How well do first-principles methods describe CeRu2Si2 (I4/mmm)?

### Band gap
| source | value | notes |
|---|---|---|
| LDA+U | 0.00 eV | calculated |
| r2SCAN+rVV10 | 0.00 eV | calculated |
| rSCAN | 0.00 eV | calculated |
| LDA | 0.00 eV | calculated |
| PBE | 0.00 eV | calculated |
| PBEsol | 0.00 eV | calculated |
| RPBE | 0.00 eV | calculated |
| HSE06 | 0.00 eV | calculated |
| SCAN | 0.00 eV | calculated |
| r2SCAN | 0.00 eV | calculated |
| PBEsol+U+SOC | 0.00 eV | calculated |
| PBE+SOC | 0.00 eV | calculated |
| experiment | 0 eV | tetragonal, a metal, no gap |

### C33
| source | value | notes |
|---|---|---|
| BLYP | 147 GPa | calculated |
| rev-vdW-DF2 | 229 GPa | calculated |
| rVV10 | 212 GPa | calculated |
| BEEF-vdW | 212 GPa | calculated |
| vdW-DF-cx | 242 GPa | calculated |
| optB88-vdW | 213 GPa | calculated |
| HSEsol | 192 GPa | calculated |
| AM05 | 247 GPa | calculated |
| LDA | 252 GPa | calculated |
| OFR2 | 230 GPa | calculated |
| experiment | 121.5 GPa | tetragonal ThCr2Si2-type, 300 K, elastic constants reported in earlier work |